First-principles data

[PBE0] AuGeAs (R3m), on the lattice of AuSiAs: calculated band gap = 1.43 eV
[M11] Hg5ZnS2Te4 (#156): calculated band gap = 3.55 eV
[HSE06 hybrid DFT] Ta2Nb7 (#12), under biaxial strain of -2% in the (100) plane: calculated band gap = 0.00 eV
[GW (G0W0@r²SCAN)] In2Ga2P3As (#42): calculated band gap = 1.50 eV
[DSH] rock-salt gallium mononitride (#225), under biaxial strain of -1% in the (111) plane: calculated band gap = 2.54 eV [experiment: unstrained GaN (2H, P63mc): band gap = 3.39 eV (300 K)]
[HISS] Sc3Al2GaN6 (#156): calculated band gap = 4.69 eV
[r2SCAN meta-GGA] Ba2CaAl2As4 (#12): calculated band gap = 0.62 eV
[HSE06 hybrid DFT] TaWInC (#187): calculated band gap = 0.00 eV
[WC] CdRu2Al3 (#123): calculated band gap = 0.00 eV
[LC-ωPBE] BaCaAgBi (#216): calculated band gap = 2.83 eV
[HSE06+D3(BJ)] 1T-niobium(IV) selenide, +1.5% [1-100] uniaxial strain: calculated band gap = 0.00 eV [experiment: unstrained NbSe2 (2H, P63/mmc): band gap = 0 eV (a metal, no gap)]
[PBEsol+D3(BJ)] GaAl2N3 (P3m1), +2% biaxial strain in the (0001) plane, other dimensions held: calculated band gap = 2.82 eV [experiment: GaAl2N3 (alloy, P63mc): band gap = 4.87 eV (film, optical transmittance and reflectance)]
[DD-PBE0+SOC] Be2CdZn3Te6 (#156), shear strain of +3% between the [1-100] and [11-20] directions: calculated band gap = 1.80 eV
[HSE03] ordered AlSb0.625As0.375 (#146): calculated band gap = 0.32 eV
[GGA-PBEsol] TiAl2Si (#139): calculated band gap = 0.00 eV
[AM05] GaAl2N2As (#4): calculated band gap = 2.24 eV